DFT results

Compound & Symmetry & Case & Functional & Remark & Result & observed \\
\hline
W$_{3}$MoSe$_{8}$ & Pmm2 & - & DFT (LDA) & - & computed width of the largest electronic gap close to E$_{F}$ 0.759 eV; computed HOMO-LUMO gap 0.759 eV & - \\
Al$_{2}$SeS & P6$_{3}$mc & freestanding sheet, 1L & PBE+D3 & doubtful & conduction band minimum below the vacuum level 3.94 eV & - \\
Cu$_{2}$Al$_{3}$ & P-3m1 & (0001) facet, thickness t = 10.1 Å & DFT-PBE & - & E$_{surf}$ 1.21 J/m² & - \\
NaAlI$_{4}$ & Pnma & neutral missing iodine atom (site 1 of 3), simulation box of 24 atoms & BLYP+D3(BJ) & - & total spin magnetic moment of the cell 1 μB; largest local spin magnetic moment μ$_{spin}$ 0.656 μB & - \\
rock-salt PbTe & Fm-3m & (001) facet, thickness t = 9.6 Å & DFT-PBEsol & - & E$_{surf}$ 0.27 J/m² & - \\
In5P4As & Cm & neutral Cu interstitial, 30-atom cell, from the pure elements & DFT-PBEsol & doubtful & E$_{f}$ 1.28 eV & - \\
tetragonal SrSnO$_{3}$ & I4/mcm & - & DFT (LDA) & - & electron effective mass m* 0.29 m_0 & - \\
kyanite (Al$_{2}$SiO$_{5}$) & P-1 & vanadium atom occupying a silicon lattice site (site 2 of 2), substituted fraction x = 1/4 & DFT-r2SCAN & - & total spin magnetic moment of the cell 0.999 μB; largest local spin magnetic moment μ$_{spin}$ 0.943 μB & - \\
RuAl$_{2}$Co & Fm-3m & (110) facet, thickness t = 4.1 Å & DFT-PBEsol & - & workfunction 4.85 eV & - \\
MgGa$_{3}$ & P6$_{3}$/mmc & - & DFT (LDA) & doubtful & average DOS within approximately ±0.4 eV of the Fermi level 0.430 states/eV per atom & - \\
anti-Th3P4-type La$_{4}$Sb$_{3}$ & - & - & DFT-r2SCAN & doubtful & average DOS within approximately ±0.4 eV of the Fermi level 0.914 states/eV per atom & - \\
TiS$_{3}$ & P2$_{1}$/m & freestanding sheet, 1L & r²SCAN+D3(BJ) & - & energy of cleavage 0.41 J/m² & - \\
Sr$_{3}$La$_{4}$ & Cm & - & PET-OMAD-S (machine-learned potential) & - & average volume per atom 40.3 Å3/atom & - \\
In$_{3}$GaP$_{4}$ & Cm & - & DFT-r2SCAN & - & computed width of the largest electronic gap close to E$_{F}$ 1.016 eV; computed HOMO-LUMO gap 1.016 eV & In0.75Ga0.25P (P63mc): band gap = 1.6 eV (nanostructure, 10 K, photoluminescence assigned to band-to-band emission) \\
AgYO$_{2}$ & P6$_{3}$/mmc & neutral interstitial copper, simulation box of 32 atoms & DFT-PBEsol & - & maximum host-atom displacement Δr$_{max}$ 2.979 Å & - \\
CoMg$_{2}$Zn$_{2}$O$_{5}$ & Imm2 & - & LAK & - & computed E$_{g}$ 0.00 eV & - \\
Ta$_{2}$O$_{5}$ & Cmmm & (110) facet, thickness t = 3.7 Å & optB88-vdW & - & conduction band minimum below the vacuum level 3.96 eV & Ta2O5 (phase not stated): electron affinity = 3.2 eV \\
CoNi$_{3}$Si$_{8}$ & Cmmm & neutral missing silicon atom (next to 4 Ni), 24-atom supercell, referenced to the pure elements & PET-OMat-S (machine-learned potential) & - & E$_{f}$ 1.35 eV & - \\
SrSnS$_{3}$ & Pnma & (010) facet, thickness t = 3.9 Å & DFT-r2SCAN & - & conduction band minimum below the vacuum level 3.77 eV & - \\
zinc-blende BP & - & - & B3LYP & - & computed E$_{g}$ 2.77 eV & band gap = 2.02 eV \\
D03 Fe$_{3}$Si & - & (110) facet, thickness t = 5.9 Å & DFT-PBE & - & E$_{surf}$ 2.20 J/m² & - \\
SnAl$_{2}$ & P6$_{2}$22 & - & PBE+D3(BJ) & doubtful: it includes the strain energy of another functional's geometry & formation energy per atom 0.17 eV per atom & - \\
Al$_{2}$O$_{3}$ & R3m & neutral missing oxygen atom (site 1 of 3), Al-rich limit, 35-atom supercell & DFT-PBEsol & - & E$_{f}$ 0.63 eV & - \\
In$_{2}$GeSiO$_{7}$ & Cm & neutral missing indium atom, simulation box of 33 atoms & DFT-PBE & - & total spin magnetic moment of the cell 2.999 μB; largest local spin magnetic moment μ$_{spin}$ 0.347 μB & - \\